| Formula | Symmetry | System | Theory | Remark | Atomic volume [Å³ per atom] | measured |
|---|---|---|---|---|---|---|
| Mg2ZrSiO6 | R3 | - | TPSS | - | 10.1 | - |
| CoPdFe6Pt2Ni6 | Cm | - | PET-OMat-S (machine-learned potential) | - | 11.5 | - |
| rock-salt GaN | Fm-3m | - | N12 | - | 9.2 | GaN (P63mc): volume 11.52 Å³/atom (diffraction) |
| PtPd2Au | P4/mmm | (001)-plane biaxial strain: +2% | DFT-LDA | - | 15.0 | - |
| Cr2TiVN4 | Cm | - | DFT (r2SCAN) | doubtful | 9.1 | - |
| Ca2AlGaN2 | Pmma | - | PET-MAD-S 1.6 (machine-learned potential) | - | 15.9 | - |
| La4ZrN5 | I4/m | - | hybrid DFT (HSE06) | - | 16.8 | - |
| Au | - | - | AM05 | - | 16.9 | volume 16.96 Å³/atom (diffraction) |
| FeCSi | C2/m | opposite spins on successive (010) layers | DFT (r2SCAN) | - | 9.5 | - |
| In6N2P3As | P3m1 | - | DFT (r2SCAN) | - | 22.6 | - |
| Sc3Zn4Si4 | Immm | - | DFT (r2SCAN) | - | 16.3 | - |
| Zr2WTi2C5 | R-3m | R-3m configuration, 25% heteroatomic pairs | DFT (r2SCAN) | - | 11.3 | - |
| β-Mo2N | - | [110] axis strained uniaxially by +0.8% | DFT (r2SCAN) | - | 12.0 | unstrained Mo2N (I41/amd): volume 11.76 Å³/atom (diffraction) |
| Nb11Mo | Immm | - | DFT (r2SCAN) | - | 17.8 | - |
| Sr2CaBi2 | Cmc21 | - | DFT (r2SCAN) | doubtful: it relaxed to a cell whose proportions differ from the given one's by over 8% | 39.5 | - |
| BaSi7P10 | P1 | (001)-plane biaxial strain: -0.8% | PET-OMat-S (machine-learned potential) | - | 20.5 | - |